Calculations on α-trilithium borate with r²SCAN0 yield a calculated minimum vertical gap between the valence and conduction bands of 8.53 eV.
With vdW-DF3-opt2, we obtain for Sm2Ti2O5S2 [I4/mmm] (remark: 4f levels left out) a calculated minimum vertical gap between the valence and conduction bands of 0.76 eV. Experimentally, it has a band gap of 2.13 eV.
With PBE0, we obtain for dicesium chromate [#62] a calculated minimum vertical gap between the valence and conduction bands of 5.58 eV.
With HSE06, corrected for spin-orbit coupling, we obtain for Li2PbGeS4 [#121] a calculated minimum vertical gap between the valence and conduction bands of 2.20 eV.
Calculations on cobalt gallate [#74] (on the r2SCAN+U structure) with LC-ωPBE yield a calculated minimum vertical gap between the valence and conduction bands of 8.09 eV.
With HSEsol, we obtain for caustic potash [#14] a calculated minimum vertical gap between the valence and conduction bands of 5.64 eV.
With B3LYP, we obtain for beta-iron(II) sulphate a calculated minimum vertical gap between the valence and conduction bands of 3.94 eV.
Calculations on lead tetraborate [#31] with r²SCANh yield a calculated minimum vertical gap between the valence and conduction bands of 6.26 eV.
With HSE06+D3, we obtain for inverse perovskite barium lithium fluoride a calculated minimum vertical gap between the valence and conduction bands of 8.80 eV. Measurements on LiBaF3 (Pm-3m) find a band gap of 9.8 eV.
Calculations on tetragonal scheelite bismuth vanadium tetraoxide [#88] (on the r2SCAN structure) with LC-ωPBE yield a calculated minimum vertical gap between the valence and conduction bands of 8.28 eV.
Calculations on NaBa2Cu3S5 [C2/m] (on the r2SCAN structure) with an optimally tuned hybrid with spin-orbit coupling yield a calculated minimum vertical gap between the valence and conduction bands of 2.44 eV.
With HSE06 with spin-orbit coupling, we obtain for NaCl-type ytterbium(II) telluride (on the r2SCAN+rVV10 structure) a calculated minimum vertical gap between the valence and conduction bands of 0.82 eV.
Calculations on K2Mg(CO3)2 [R-3m] with PBE0 yield a calculated minimum vertical gap between the valence and conduction bands of 7.02 eV.
With G0W0 from r²SCAN, we obtain for tricesium arsenide [#185] (on the r2SCAN+rVV10 structure) a calculated minimum vertical gap between the valence and conduction bands of 0.85 eV.
Calculations on calcite-type GaBO3 [R-3c] (on the r2SCAN structure) with PBE0 yield a calculated minimum vertical gap between the valence and conduction bands of 7.01 eV.
With MS2, we obtain for pseudobrookite-type magnesium dititanate a calculated minimum vertical gap between the valence and conduction bands of 3.26 eV. Experimentally, MgTi2O5 (Cmcm) has a band gap of 3.6 eV (298 K).
Calculations on wittichenite (BiCu3S3) with B3LYP yield a calculated minimum vertical gap between the valence and conduction bands of 2.32 eV. In experiments on BiCu3S3 (P212121), the smallest direct gap is 1.18 eV (film, 80 K, optical absorption onset).
Calculations on BaEr2ZnO5 [#62] with r²SCANh (remark: 4f levels left out) yield a calculated minimum vertical gap between the valence and conduction bands of 4.52 eV.
With r²SCANh, we obtain for ferroelectric LiTaO3 [R3c] (on the r2SCAN structure) a calculated minimum vertical gap between the valence and conduction bands of 5.23 eV. Experiment gives it a smallest direct gap of 4.9 eV (298 K).
With HSE06+D3, we obtain for CaB4O7 [P21/c] a calculated minimum vertical gap between the valence and conduction bands of 7.68 eV.
Calculations on CsSmGeSe4 [#19] with HSEsol (remark: 4f levels left out) yield a calculated minimum vertical gap between the valence and conduction bands of 2.58 eV. As measured, it has a band gap of 2.2 eV (orthorhombic).
Calculations on Zn3In2S6 [#156] (on the r2SCAN+rVV10 structure) with DD-RSH-CAM with spin-orbit coupling yield a calculated minimum vertical gap between the valence and conduction bands of 1.10 eV. In the lab, Zn3In2S6 (P3m1) shows a band gap of 2.8 eV (optical absorption).
Calculations on Ni2Mo3O8 [#186] with vdW-DF2 yield a calculated minimum vertical gap between the valence and conduction bands of 0.40 eV.
With G0W0 from r²SCAN, plus r²SCAN's shift by spin-orbit coupling, we obtain for CsYCdSe3 [#63] (on the r2SCAN+rVV10 structure) a calculated minimum vertical gap between the valence and conduction bands of 3.64 eV. Experimentally, it has an optical gap of 2.54 eV (for light along the 11.1 Å axis, at an unstated temperature, by optical absorption, on a single crystal).
With revPBE, we obtain for tetragonal bismuth(III) oxychloride [#129] (remark: it relaxed far from the starting structure) a calculated minimum vertical gap between the valence and conduction bands of 3.31 eV. Measurements on BiOCl (P4/nmm) find a smallest direct gap of 3.5 eV (298 K, optical absorption).
Calculations on CdSc2S4 [Fd-3m] (on the r2SCAN structure) with r²SCAN0 yield a calculated minimum vertical gap between the valence and conduction bands of 2.93 eV. Experiment gives it an optical gap of 2.3 eV (spinel, optical absorption).
With DD-RSH-CAM with spin-orbit coupling, we obtain for 2H-molybdenum(IV) selenide (on the r2SCAN+rVV10 structure) a calculated minimum vertical gap between the valence and conduction bands of 1.72 eV. When it is measured, the smallest direct gap is 1.54 eV (spectroscopic ellipsometry).
Calculations on dipotassium trimolybdate [#15] with HSEsol yield a calculated minimum vertical gap between the valence and conduction bands of 4.99 eV.
Calculations on niobium(V) bromide [#2] (on the r2SCAN+rVV10 structure) with HSE06 yield a calculated minimum vertical gap between the valence and conduction bands of 2.50 eV.
With HSE06+D3, we obtain for Mg48Si34O85(OH)62 [#6] a calculated minimum vertical gap between the valence and conduction bands of 6.39 eV.
Calculations on HfGeO4 [I41/a] with HSE06 yield a calculated minimum vertical gap between the valence and conduction bands of 6.39 eV.
Calculations on rhombohedral tetraboron carbide [#166] with r²SCAN+D3 yield a calculated minimum vertical gap between the valence and conduction bands of 1.82 eV. Experiment gives it a band gap of 2.0 eV (icosahedral).